compound	symmetry	case	functional	remark	result	measured
ordered Sr₀.₅Ca₀.₅TiO₃	#65	-	MACE-MPA-0+D3(BJ) (machine-learned potential)	-	volume 11.7 Å³ per atom	-
rhombohedral BiAlO3	R3c	-	DFT-PBEsol	-	volume 11.0 Å³ per atom	-
TiVO₄	#166	-	BLYP	doubtful: it includes the strain energy of another functional's geometry	formation energy -2.56 eV per atom	-
ordered NbMoS₂.₅Se₁.₅	#156	biaxial ε∥ = +0.8%, (0001) plane	PBE+D3(BJ)	-	volume 19.1 Å³ per atom	-
RuVO₄	#65	biaxial ε∥ = -0.5%, (001) plane	DFT-PBEsol	-	longest distance from V to its first shell of neighbours 1.890 Å; strain normal to the (001) plane 0.509 %	-
HgBr	#139	uniaxial [100] strain of +0.8%	r²SCAN+D3(BJ)	-	electron effective mass 0.35 electron masses	-
SnBr₂	#164	-	DFT (LDA)	-	shear modulus (Hill average) 9.47 GPa; Young's modulus (Hill average) 24.66 GPa; elastic constant C11 39.61 GPa; elastic constant C12 13.86 GPa; elastic constant C13 14.90 GPa	-
wurtzite SiC	-	-	HSE06@PBE	-	theoretical band gap 3.20 eV	band gap 3.3 eV (2H, indirect)
CsCl-type CoSi	Pm-3m	-	DFT (r2SCAN)	-	magnetic moment 0.46 μB per atom	-
fluorite-type LuH2	Fm-3m	-	DFT-PBE	-	volume 10.5 Å³ per atom	volume 10.62 Å³/atom (diffraction)
Ga₃Al₃PAs₅	#156	keeping the In₃Al₃PAs₅ lattice	DFT (LDA)	-	theoretical band gap 0.33 eV	-
Li2BiAsF12	P-1	-	B3LYP	-	theoretical band gap 5.03 eV	-